Simulation summary

SevenNet-l3i5 (machine-learned potential) predicts that Ga4AlP4Sb [Cm] has an average volume per atom of 22.4 A^3/atom.
CHGNet 0.3.0 (machine-learned potential) gives MgCdZn2O4 [Amm2] an average volume per atom of 14.1 A^3/atom.
r2SCAN+D3(BJ) gives 3R-WS$_2$ an average volume per atom of 18.0 A^3/atom. As measured, it has a volume of 17.74 Å³/atom (diffraction).
r²SCAN predicts that ordered Hf$_{0.25}$Zr$_{0.25}$Ti$_{0.5}$Ge$_{0.5}$Si$_{1.5}$ [C2, #5] has an average volume per atom of 15.6 A^3/atom.
GGA-PBEsol predicts that VScGe$_4$ [F222, #22] has an average volume per atom of 15.9 A^3/atom.
MACE-MPA-0 (machine-learned potential) gives ordered Mg$_{0.5}$Zn$_{0.5}$Se [R3m, #160] an average volume per atom of 25.5 A^3/atom.
AM05 gives hcp Al an average volume per atom of 16.2 A^3/atom. When Al (Fm-3m) is measured, the volume is 16.60 Å³/atom (diffraction).
DFT-LDA gives Au [Fm-3m] an average volume per atom of 16.8 A^3/atom. As measured, it has a volume of 16.96 Å³/atom (diffraction).
GGA-PBE predicts that ilmenite SnCdO$_3$ [R$\bar{3}$, #148] has an average volume per atom of 13.8 A^3/atom.
GGA-PBEsol predicts that ordered Na$_5$InSe$_{3.5}$S$_{0.5}$ [Pm, #6] has an average volume per atom of 25.5 A^3/atom.
GGA-PBEsol gives ordered Na$_{1.5}$Li$_{0.5}$CO$_3$ [Cm, #8] an average volume per atom of 11.5 A^3/atom.
PET-OMat-S (machine-learned potential) predicts that ordered Sr$_{0.5}$Ba$_{0.5}$H$_2$ [P4/mmm, #123] has an average volume per atom of 19.1 A^3/atom.
GGA-PBEsol predicts that cotunnite SrF$_2$ has an average volume per atom of 14.5 A^3/atom. Experiment gives SrF2 (Fm-3m) a volume of 15.54 Å³/atom (diffraction).
MACE-MPA-0+D3(BJ) (machine-learned potential) predicts that WZrN$_2$O$_2$ [C2/m, #12] has an average volume per atom of 14.3 A^3/atom.
GGA-PBEsol gives GeSi$_2$O$_6$ [C222, #21] an average volume per atom of 14.6 A^3/atom.
GGA-PBEsol predicts that Se [Pm$\bar{3}$m, #221] has an average volume per atom of 21.6 A^3/atom. Experimentally, Se (P21/c) has a volume of 30.28 Å³/atom (diffraction).
PET-OMat-S (machine-learned potential) gives ordered AgBiSe$_{1.75}$S$_{0.25}$ [R3m, #160] an average volume per atom of 24.9 A^3/atom.
GGA-PBEsol gives ordered Na$_{0.75}$Li$_{0.25}$F [Pm$\bar{3}$m, #221] an average volume per atom of 11.6 A^3/atom.
SevenNet-0 (machine-learned potential) gives stishovite (SiO$_2$) an average volume per atom of 8.0 A^3/atom. In the lab, it shows a volume of 7.77 Å³/atom (300 K, diffraction).
GGA-PBEsol predicts that Ti$_2$HfN$_3$ [P2/m, #10] has an average volume per atom of 10.1 A^3/atom.
GGA-PBEsol predicts that Ge$_5$Si$_2$C [P3m1, #156] has an average volume per atom of 19.3 A^3/atom.
GGA-PBE gives W [Pm-3n] an average volume per atom of 16.4 A^3/atom. When it is measured, the volume is 16.42 Å³/atom (diffraction).
SevenNet-l3i5 (machine-learned potential) predicts that InGa2Al2SbAs4 [Cm] has an average volume per atom of 26.2 A^3/atom.
MACE-MPA-0 (machine-learned potential) gives rhombohedral perovskite CuLaO$_3$ an average volume per atom of 11.8 A^3/atom. When it is measured, the volume is 11.54 Å³/atom (diffraction).
MACE-MPA-0 (machine-learned potential) predicts that NbHf$_3$N$_4$ [C2/m, #12] has an average volume per atom of 11.5 A^3/atom.
EAM (force field) gives Co [Fm$\bar{3}$m, #225] an average volume per atom of 11.3 A^3/atom. Experimentally, it has a volume of 11.13 Å³/atom (diffraction).
GGA-PBE predicts that ordered Al$_{0.75}$Ga$_{0.25}$As [Pm$\bar{3}$m, #221] has an average volume per atom of 19.0 A^3/atom.
GGA-PBE gives Cs$_2$GeF$_6$ [Fm$\bar{3}$m, #225] an average volume per atom of 21.5 A^3/atom. In experiments on it, the volume is 20.18 Å³/atom (diffraction).
MACE-MPA-0 (machine-learned potential) predicts that Mg3P2O8 [R-3m] has an average volume per atom of 10.0 A^3/atom. Experimentally, Mg3P2O8 (P21/c) has a volume of 12.24 Å³/atom (296 K, diffraction).
DFT-LDA predicts that Na$_3$HF$_2$ [C2/m, #12] has an average volume per atom of 11.6 A^3/atom.
MACE-MPA-0 (machine-learned potential) gives CoPt [Pmma] an average volume per atom of 13.5 A^3/atom. Measurements on CoPt (P4/mmm) find a volume of 13.34 Å³/atom (diffraction).
r²SCAN gives ordered ZrSi$_{1.5}$Ge$_{2.5}$ [I$\bar{4}$m2, #119] an average volume per atom of 24.3 A^3/atom.